Simulation summary

As1 O6 Sb1 W1 (space group #7)
functional: HSE06
calculated Eg^dir: 2.80 eV

Na2 O6 Zr1 (space group #189)
functional: HSE06
calculated Eg^dir: 3.77 eV

Cl1 Pb1 S1 Tl1 (space group #63)
functional: HSE06
calculated Eg^dir: 1.75 eV

KAs3O4Cl2 (space group P1)
functional: HSE06
calculated Eg^dir: 3.98 eV

Cl6 Rb3 Sb1 (space group #225)
functional: r2SCAN+rVV10
calculated Eg^dir: 3.61 eV

As1 Br1 Cd1 Hg1 (space group #51)
functional: HSE06
calculated Eg^dir: 1.99 eV

Ba1 I4 K2 (space group #122)
functional: r2SCAN+rVV10
calculated Eg^dir: 4.58 eV

C1 Ca1 Li2 (space group #225)
functional: HSE06
calculated Eg^dir: 1.22 eV

CoSb2O6 (space group P-31m)
functional: r2SCAN+U
calculated Eg^dir: 2.52 eV
measured: CoSb2O6 (P42/mnm): optical gap = 1.82 eV (powder, UV-visible spectroscopy)

I1 Li1 O3 (space group #33)
functional: HSE06
calculated Eg^dir: 5.32 eV
calculated Eg (with SOC): 5.24 eV
measured: I1 Li1 O3 (P63): band gap = 4.0 eV (room-temperature experimental gap)

Cl6 Kr2 Na1 Ta1 (space group #225)
functional: r2SCAN+rVV10
calculated Eg^dir: 3.13 eV

Ca1 H3 Li1 (space group #221)
functional: HSE06
calculated Eg^dir: 3.57 eV

Ag2 K2 Sn1 Te4 (space group #42)
functional: HSE06
calculated Eg^dir: 0.99 eV

Dy2Ti2O7 (space group Fd-3m)
functional: r²SCAN
remark: 4f levels left out
calculated Eg^dir: 3.28 eV

Cl6 Hf1 K2 (space group #87)
functional: HSE06
calculated Eg^dir: 5.55 eV

Li1 Nb3 O9 Zn1 (space group #158)
functional: r²SCAN
calculated Eg^dir: 3.56 eV

Lu1 Na3 O5 Ti1 (space group #5)
functional: HSE06
calculated Eg^dir: 5.03 eV
volumetric mass density: 5.16 g/cc

KSrIrH6 (space group F-43m)
functional: HSE06
calculated Eg^dir: 4.59 eV

Ca1 F1 H1 (space group #216)
functional: HSE06
calculated Eg^dir: 6.63 eV

As1 O1 Rh1 (space group #198)
functional: HSE06
calculated Eg^dir: 2.67 eV

Al1 Ga1 O3 (space group #148)
functional: HSE06
calculated Eg^dir: 6.22 eV
volumetric mass density: 5.32 g/cc
energy relative to competing phases: 18 meV/atom
measured: Al1 Ga1 O3 (alloy, R-3c): band gap = 6.45 eV (film, XPS energy-loss onset)

Ba2CaTi3O9 (space group Cmm2)
functional: HSE06
calculated Eg^dir: 3.75 eV

Ba1 Cl3 Li1 (space group #74)
functional: HSE06
calculated Eg^dir: 5.98 eV

CdCl2·2H2O (space group C2/m)
functional: HSE06
calculated Eg^dir: 5.26 eV

PbTe2F10 (space group P-4m2)
functional: HSE06
calculated Eg^dir: 6.48 eV

Ge1 Mg1 O3 (space group #33)
functional: r²SCAN
calculated Eg^dir: 3.93 eV
measured: Ge1 Mg1 O3 (Pbca): optical gap = 5.68 eV (polycrystal, 295 K, diffuse reflectance)

Lu1 O4 Sb1 (space group #15)
functional: HSE06
calculated Eg^dir: 4.05 eV

Br6 Rb1 Sb1 (space group #15)
functional: HSE06
calculated Eg^dir: 2.04 eV

Ba2CaI3Br3 (space group P-62m)
functional: HSE06
calculated Eg^dir: 4.04 eV

Cu3 Nb1 S2 Se2 (space group #35)
functional: HSE06
calculated Eg^dir: 2.80 eV

Cs3PO4 (space group Cm)
functional: PBEsol
calculated Eg^dir: 3.71 eV

GeSiAs2 (space group P63/mmc)
functional: HSE06
calculated Eg^dir: 1.38 eV